Computed values

Q: What does r2SCAN meta-GGA give for CsIF [I4/mmm]?
A: The formation energy is -2.02 eV atom⁻¹.

Q: What does OFR2 give for Ni3In [I4/mmm] (remark: doubtful: it includes the strain energy of another functional's geometry)?
A: The formation energy is -0.06 eV atom⁻¹.
Experimentally, Ni3In (P63/mmc) has a formation enthalpy of -47.1 kJ/mol, or -0.122 eV per atom (at 298 K).

Q: What does r2SCAN+rVV10 give for Hf4GaGeC2 [P-6m2] (remark: doubtful: it includes the strain energy of another functional's geometry)?
A: The formation energy is -0.91 eV atom⁻¹.

Task: estimate the r2SCAN+rVV10 result for Sn2Ge2S3Se5 [Pm].
Answer: formation energy -0.35 eV atom⁻¹

Task: estimate the MACE-MPA-0 (machine-learned potential) result for ZnSnO3 [Pnma].
Answer: formation energy -1.64 eV atom⁻¹

Q: What does MACE-MPA-0 (machine-learned potential) give for Sc5Ru4In [P4/mmm]?
A: The formation energy is -0.57 eV atom⁻¹.

Task: estimate the DFT (PBEsol) result for Zr4SiC2 [Cmcm].
Answer: formation energy -0.87 eV atom⁻¹

Task: estimate the GAM result for Sc8Sn3Bi [I4mm] (remark: doubtful: it includes the strain energy of another functional's geometry).
Answer: formation energy -0.32 eV atom⁻¹